Computed values

- V3Se4 [C2/m], biaxially strained by +2% in the (001) plane, cell otherwise fixed: PBE near-Fermi-level density of states (DOS, window half-width ≈ 0.2 eV) 0.432 states/eV per atom, spin polarization ratio near the Fermi energy 26.60 %, maximum local spin moment 2.345 μ_B
- NaGa4 [I4/mmm]: r²SCAN near-Fermi-level density of states (DOS, window half-width ≈ 0.2 eV) 0.194 states/eV per atom
- NiFe [C2/m], +1.5% uniaxial strain along [010]: PBE near-Fermi-level density of states (DOS, window half-width ≈ 0.2 eV) 0.939 states/eV per atom, mean Fermi velocity ⟨v_F⟩ 2.725 10⁵ m/s, spin polarization ratio near the Fermi energy -64.67 %, maximum local spin moment 2.641 μ_B, energy difference ΔE with respect to the unstrained lattice 1.848 meV/atom, uniaxial tensile stress (negative in compression) 3.420 GPa; vs experiment: unstrained NiFe (alloy, Fm-3m): ordered moment = 2.6 μB (for Fe, neutron diffuse scattering)
- TaSi3C4 [P3m1], under uniaxial strain of +0.8% in the [0001] direction: GFN1-xTB (tight binding) near-Fermi-level density of states (DOS, window half-width ≈ 0.2 eV) 0.458 states/eV per atom, energy difference ΔE with respect to the unstrained lattice 0.788 meV/atom, uniaxial tensile stress (negative in compression) 2.581 GPa